Computed values

Calculations on Ba9Ge3N10 [P6_3/m] with DFT-r2SCAN yield a density of 5.51 g/cm³, an energy above competing phases of 56 meV/atom and a cohesive energy of 4.19 eV/atom.
With r2SCAN+U, we obtain for Ca3VO4 [Cmmm] a density of 3.85 g/cm³ and an energy above competing phases of 41 meV/atom.
Calculations on MgMnAl2 [P4/nmm] with DFT-r2SCAN yield a shear modulus of 40 GPa and a Young's modulus of 103 GPa.
With DFT-HSE06, we obtain for Hf3TaNi4InSn3 [P-4m2] a calculated least direct gap of 0.48 eV and a calculated band gap with spin-orbit coupling of 0.40 eV.
With DFT-r2SCAN, we obtain for Ni2N [P4_2/mnm] a magnetic moment of 0.00 μB per atom.
With PBEsol ΔSCF, scaled to measurement, we obtain for Cs2NaLuH6 [Fm-3m] an estimated energy of Ce³⁺'s lowest 4f-5d absorption of 2.43 eV.
Calculations on Ba2Zr11ZnAl2Bi2 [I4/mmm] with DFT-r2SCAN yield a volume of 25.1 Å³ per atom.
With DFT-r2SCAN, we obtain for Zn3HfZr5N9 [Cm] a formation energy of -1.36 eV per atom.
Calculations on Sc17Zr18Re [P312] with DFT-PBEsol yield a magnetic moment of 0.00 μB per atom.
With r2SCAN+rVV10, we obtain for AcCuTeS [P2_1/c] a density of 7.48 g/cm³, an energy above competing phases of -10 meV/atom and a cohesive energy of 4.91 eV/atom.
With DFT-HSE06, we obtain for Cs2TeF6 [Fm-3m] a calculated least direct gap of 5.55 eV.
In the lab, Nb2Se3 (P21/m) shows a density of 7.012 g/cm³ (Mo2S3 type, X-ray density, X-ray diffraction). Calculations on Nb2Se3 [P21/m] with DFT-r2SCAN yield a density of 6.80 g/cm³, an energy above competing phases of 38 meV/atom, a cohesive energy of 5.09 eV/atom and a states at Fermi level of 0.40 per eV per atom.
With DFT-r2SCAN, we obtain for a Sr2ScInO4F2(1 1 1) slab [P2_1/c] (remark: perhaps lowered by a distortion) a surface energy of 0.94 J/m².
With DFT-r2SCAN, we obtain for Sc2O2S [P2_1/m] a magnetic moment of 0.00 μB per atom.
With r2SCAN+rVV10, we obtain for CsNbSe2 [P6_3/mmc] a magnetic moment of 0.00 μB per atom.
Calculations on a HfGe2N4(1 1 1) slab [P4_122] with DFT-r2SCAN yield a surface energy of 1.52 J/m².
Calculations on a B2AsP(1 0 2) slab [I-42d] with r2SCAN+rVV10 yield a surface energy of 2.04 J/m².
In the lab, AgTaS3 (Cmc21) shows a volume of 18.39 Å³/atom (diffraction). With DFT-r2SCAN, we obtain for AgTaS3 [Pnma] a volume of 23.0 Å³ per atom.
Calculations on a Cu2Ta4O11(1 1 -1) slab [C2/c] with DFT-r2SCAN yield a surface energy of 1.15 J/m².
With DFT-r2SCAN, we obtain for K4ZnO3 [P-1] a volume of 19.1 Å³ per atom.
Calculations on Na2Sc3Mg3B10 [P3m1] with r2SCAN+rVV10 yield a volume of 12.5 Å³ per atom.
With DFT-r2SCAN, we obtain for an orthorhombic CdSnN2(1 2 0) slab a surface energy of 1.23 J/m².
Calculations on SrAu2SnSe4 [I222] with rev-vdW-DF2 yield a volume of 27.9 Å³ per atom.
As measured, NbTe2 (C2/m) has a volume of 26.20 Å³/atom (diffraction). Calculations on monoclinic NbTe2 [C2/m] with r2SCAN+rVV10 yield a volume of 26.7 Å³ per atom.
Experiment gives BPS4 (I222) a volume of 22.15 Å³/atom (diffraction). With r2SCAN+rVV10, we obtain for BPS4 [I-4] a volume of 18.7 Å³ per atom.
With DFT-r2SCAN, we obtain for Bi5Ir2O12 [C2/m] a formation energy of -1.12 eV per atom.
Calculations on Nb5CoGa2 [I4/mcm] with DFT-r2SCAN yield a bulk modulus of 173 GPa.
With HSE06+D3, we obtain for Cd2PCl [I-42d] a volume of 26.9 Å³ per atom.
With DFT-HSE06, we obtain for MgIn2SnSb4 [P-42m] a calculated least direct gap of 0.34 eV.
With DFT-r2SCAN, we obtain for a BeAl2C2(1 1 0) slab [I-42d] a surface energy of 2.13 J/m².
Calculations on SbSBr [Pnma] with the study of doping limits (r2SCAN+rVV10, against HSE06's band edges) yield a p-type doping limit above the valence-band top of 0.48 eV, a n-type doping limit below the conduction-band bottom of 0.49 eV and a lower doping limit of 0.48 eV.
With r2SCAN+rVV10, we obtain for famatinite Cu3SbS4 [I-42m] a magnetic moment of 0.00 μB per atom.